According to r2SCAN+rVV10, the (110) surface of LiInZr2S6 (I41/amd) has a surface energy of 0.64 J/m². According to r2SCAN+rVV10, the (0001) surface of CsC8 (P6222) (another cut) has a surface energy of 0.35 J/m². At the HSE level, rubidium metaphosphate (No. 63) shows a calculated least direct gap of 6.48 eV. At the r²SCAN level, Ti2Sc3B4N3 (No. 186) shows a formation energy of -1.56 eV per atom. At the r2SCAN+rVV10 level, zinc-blende InP (F-43m) shows a formation energy of -0.35 eV per atom. When it is measured, the formation enthalpy is -88.7 kJ/mol (298 K). At the r²SCAN level, the (001) ordered Hf0.5ZrTi0.5Si3Se surface (No. 51) shows a surface energy of 0.14 J/m². According to r²SCAN, AlPt4Y (No. 139) has a net magnetic moment of 0.00 μB per atom. At the r²SCAN level, OsCa18O19 (No. 148) shows a bulk modulus of 122 GPa. At the r²SCAN level, WCo3N4 (No. 121) shows a bulk modulus of 131 GPa. At the r²SCAN level, Dy2O2S (P-3m1) shows a formation energy of -3.56 eV per atom. When it is measured, the formation enthalpy is -1762 kJ/mol, or -3.653 eV/atom (powder, average of compiled experimental values). According to GGA-PBEsol, TiSiS (No. 129) has a volume of 14.4 Å³ per atom. At the r²SCAN level, the (20-3) Ta5C3N surface (No. 8) shows a surface energy of 2.00 J/m². According to r²SCAN, Na3TlLa3YSe8 (R-3m) has a binding energy of a hydrogen-like donor of 54.9 meV, an orbital radius of a hydrogen-like donor of 8.8 Å, a binding energy of a hydrogen-like acceptor of 34.3 meV, an orbital radius of a hydrogen-like acceptor of 13.7 Å and a static permittivity that screens a point charge of 15.5. According to HSE, Y3O4I (No. 123) has a calculated least direct gap of 2.96 eV. According to r²SCAN, gamma-molybdenum monocarbide (No. 187) has a volume of 10.3 Å³ per atom. At the r2SCAN+rVV10 level, WTa8 (No. 162) shows a density of 17.10 g/cm³, an energy above competing phases of 15 meV/atom, a cohesive energy of 8.36 eV/atom and a states at Fermi level of 1.08 per eV per atom. According to r²SCAN, Co7Mn3Si2 (No. 71) has a volume of 11.2 Å³ per atom. At the r2SCAN+rVV10 level, Cu3Bi2YO4Cl (No. 99) shows a volume of 15.6 Å³ per atom. At the r²SCAN level, thulium pyrogermanate (No. 227) shows a shear modulus of 133 GPa and a Young's modulus of 333 GPa. According to HSE, MoGaAl (I41/amd) has a density of 7.16 g/cm³ and an energy above competing phases of 5 meV/atom. According to r²SCAN, TaCaN2 (No. 227) has a net magnetic moment of 0.00 μB per atom. At the r²SCAN level, Ba2C7O (No. 12) shows a formation energy of -0.64 eV per atom. At the r2SCAN+rVV10 level, In4Mg4SiTe12 (No. 143) shows a formation energy of -0.58 eV per atom. At the r2SCAN+rVV10 level, the (100) Bi4Rh surface (No. 230) shows a work function of 3.94 eV.